Computed values

crystal  symmetry  system  measured  theory  remark  result
TiIrRhIn  I-4m2  Sn at the In position, 1 out of 8  -  LDA (VWN)  -  electronic density of states near the Fermi level (within about 0.4 eV) 0.426 states/eV per atom
ZrTeHI  R3m  sheet, 1 layer  -  HSE06+D3(BJ)  doubtful  ionization energy 4.75 eV
Ca4In3  R-3  -  -  HISS  -  electronic density of states near the Fermi level (within about 0.4 eV) 0.379 states/eV per atom
Mg2Au3Cu  Cmmm  -  -  r2SCAN  -  average volume per atom 16.3 Å^3/atom
YNiZn3  P2_1/m  (0 1 0) facet, d_slab = 4.0 Å  -  r2SCAN  -  WF 3.45 eV
Ti3Ru2Sn3  P-62m  -  -  TM  doubtful: it includes the strain energy of another functional's geometry  E_f -0.51 eV per atom
M-YTaO4  C2/c  -  formation enthalpy = -2067 kJ/mol (powder, 298 K, oxide melt solution calorimetry)  MS2  doubtful: it includes the strain energy of another functional's geometry  E_f -3.44 eV per atom
Zr2Ti3N5  Immm  (0 1 0) facet, d_slab = 8.8 Å  -  r2SCAN  -  WF 2.37 eV
W6SeS3  Amm2  -  -  optB88-vdW  doubtful: it includes the strain energy of another functional's geometry  mixing energy relative to W3S2 and W3Se2 in the I4/mmm structure 6.137 meV/atom
Ta2C  P-31m  (10-10) surface, 17.1 Å film  -  r2SCAN+SOC  -  electronic density of states near the Fermi level (within about 0.2 eV) 0.428 states/eV per atom
LaInOSe2  P4/nmm  (1 0 0) facet, d_slab = 6.1 Å  -  PBEsol+D3(BJ)  -  EA 3.41 eV
Zr3VCo2  Fmm2  -  -  PET-OMat-S (machine-learned potential)  -  highest Gamma-point phonon wavenumber of the calculated cell 226.7 1/cm